Calculated properties

orthorhombic KLaTi<sub>2</sub>O<sub>6</sub> (Amm2) by mBJ (remark: doubtful) -> hole eff. mass (directional harmonic avg.) 1.635 m_e
tetragonal KGaSe<sub>2</sub> (I-42d), lattice parameters set to KInSe<sub>2</sub> values by DFT (LDA) (remark: doubtful: it relaxed to a cell whose proportions differ from the given one's by over 8%) -> hole eff. mass (directional harmonic avg.) 0.514 m_e
monoclinic Mg<sub>4</sub>HgPbSe<sub>4</sub>Te<sub>2</sub> (Cm) by rSCAN -> hole eff. mass (directional harmonic avg.) 1.024 m_e
triclinic C<sub>10</sub>H<sub>8</sub>Br<sub>2</sub>Cl<sub>2</sub>P<sub>2</sub>Pt (P-1) by rVV10 (remark: doubtful) -> hole eff. mass (directional harmonic avg.) 3.228 m_e
rhombohedral Pb<sub>3</sub>SnMgTe<sub>5</sub> (R3m), uniaxial strain ∥ [11-20]: -2% by vdW-DF2 -> hole eff. mass (directional harmonic avg.) 0.146 m_e
monoclinic CsAgS<sub>3</sub> (C2/c), -1% biaxial strain parallel to (001) by DFT-r2SCAN -> hole eff. mass (directional harmonic avg.) 1.764 m_e, strain energy E<sub>s</sub> 0.546 meV/atom, mean in-plane stress (negative in compression) -0.254 GPa
C18H8O4 (P21/c) by r²SCAN+D3(BJ) -> hole eff. mass (directional harmonic avg.) 5.506 m_e
Ge3AsO4F3 (P1) by DFT-PBEsol -> hole eff. mass (directional harmonic avg.) 2.137 m_e
orthorhombic CsKPdSe<sub>2</sub> (Imm2) by DFT-r2SCAN -> hole eff. mass (directional harmonic avg.) 1.103 m_e
monoclinic Tl<sub>2</sub>PbBr<sub>4</sub> (C2/m), uniaxial strain ∥ [100]: -1.2% by DFT-PBEsol -> hole eff. mass (directional harmonic avg.) 0.376 m_e, strain energy E<sub>s</sub> 0.132 meV/atom, axial stress under uniaxial loading (tensile positive) -0.063 GPa
tetragonal ordered Cd<sub>0.4</sub>Zn<sub>0.6</sub>Se (I-4m2), +1.2% biaxial strain parallel to (001) by r²SCAN+D3(BJ) -> hole eff. mass (directional harmonic avg.) 0.295 m_e, strain energy E<sub>s</sub> 1.356 meV/atom, mean in-plane stress (negative in compression) 0.724 GPa
monoclinic Cs<sub>2</sub>Hg<sub>2</sub>Br<sub>2</sub>I<sub>3</sub>Cl (Pm), under uniaxial strain of +1.6% in the [001] direction, other dimensions fixed by DFT (LDA) (remark: doubtful: the cell may not be fully relaxed) -> hole eff. mass (directional harmonic avg.) 1.697 m_e
In2SnGeO7 (Cm) by DFT-PBEsol -> hole eff. mass (directional harmonic avg.) 2.080 m_e
tetragonal CH<sub>4</sub>N<sub>2</sub>Se (P4/nmm), at p = 2 GPa by PBEsol+D3(BJ) -> hole eff. mass (directional harmonic avg.) 1.536 m_e
monoclinic RbAlP (C2/m), uniaxial strain ∥ [010]: +0.8% by DFT-PBEsol -> hole eff. mass (directional harmonic avg.) 0.457 m_e, strain energy E<sub>s</sub> 0.275 meV/atom, axial stress under uniaxial loading (tensile positive) 0.499 GPa
Pb2NbIrO6 (Fm-3m, no. 225) by DFT (LDA) (remark: doubtful) -> hole eff. mass (directional harmonic avg.) 1.484 m_e
cubic Ag<sub>3</sub>SO<sub>4</sub>F (P-43m), -1.2% biaxial strain parallel to (001) by DFT (LDA) -> hole eff. mass (directional harmonic avg.) 1.264 m_e, strain energy E<sub>s</sub> 0.499 meV/atom, mean in-plane stress (negative in compression) -0.528 GPa
orthorhombic Br (Cmce), at p = 4 GPa by rVV10 -> hole eff. mass (directional harmonic avg.) 0.286 m_e
trigonal Ga<sub>7</sub>AlTe<sub>2</sub>Se<sub>6</sub> (P3m1), uniaxial strain ∥ [1-100]: -2% by rev-vdW-DF2 -> hole eff. mass (directional harmonic avg.) 0.271 m_e, strain energy E<sub>s</sub> 2.829 meV/atom, axial stress under uniaxial loading (tensile positive) -1.589 GPa
monoclinic As<sub>4</sub>Se<sub>2</sub>S<sub>3</sub> (C2/c), uniaxial strain ∥ [100]: -3.6% by MGGAC -> hole eff. mass (directional harmonic avg.) 0.475 m_e, median energy of optical transitions 4.831 eV
monoclinic ordered Sc<sub>0.625</sub>Ga<sub>0.375</sub>N (P2/m) by mBEEF -> hole eff. mass (directional harmonic avg.) 0.554 m_e
monoclinic Zn<sub>5</sub>SnS<sub>5</sub>Se (Pm) by DFT-PBEsol (remark: doubtful) -> hole eff. mass (directional harmonic avg.) 0.648 m_e
triclinic C<sub>8</sub>H<sub>6</sub>BrN (P-1) by rVV10 -> hole eff. mass (directional harmonic avg.) 2.642 m_e
AgAlGeS4 (I-4), +1% uniaxial strain along [001] by DFT-r2SCAN -> hole eff. mass (directional harmonic avg.) 1.292 m_e, median energy of optical transitions 6.450 eV, strain energy E<sub>s</sub> 0.159 meV/atom, axial stress under uniaxial loading (tensile positive) 0.275 GPa
Pb3SnTe4 (C2/m), +1% biaxial strain in the (001) plane, other dimensions held by DFT-PBEsol (remark: doubtful) -> hole eff. mass (directional harmonic avg.) 0.086 m_e
BeMnS2 (I-42d), at 1.5 GPa by DFT-PBEsol -> hole eff. mass (directional harmonic avg.) 1.303 m_e, largest atomic spin magnetic moment 3.879 Bohr magnetons, median energy of optical transitions 4.881 eV
orthorhombic YTaO<sub>4</sub> (Cmc2<sub>1</sub>) by DFT-PBEsol -> hole eff. mass (directional harmonic avg.) 2.095 m_e, Hill-averaged shear modulus G<sub>H</sub> 71.56 GPa, Young's modulus (Voigt–Reuss–Hill average) 175.8 GPa, Poisson's ratio (Hill) 0.229, isotropic aggregate V<sub>P</sub> 5.363 km s⁻¹ [expt.: YTaO4 (P2/c): Young's modulus 182 GPa (film, nanoindentation)]
monoclinic ordered InBr<sub>0.8</sub>I<sub>0.2</sub> (C2/m), [001], [010] shear strain component = +2.4% by DFT-r2SCAN (remark: doubtful) -> hole eff. mass (directional harmonic avg.) 0.304 m_e
NbSbO5 (P4/nmm) by DFT-r2SCAN -> hole eff. mass (directional harmonic avg.) 2.695 m_e
rhombohedral NaScO<sub>2</sub> (R-3m), lattice parameters set to NaYbO<sub>2</sub> values by DFT-r2SCAN -> hole eff. mass (directional harmonic avg.) 2.288 m_e
BaCa3Mg4Sb4H4 (I4mm) by mBJ -> hole eff. mass (directional harmonic avg.) 0.550 m_e
triclinic ordered Na<sub>0.25</sub>Li<sub>0.75</sub>O (P1), ordered P1 structure by TASK (remark: doubtful) -> hole eff. mass (directional harmonic avg.) 3.493 m_e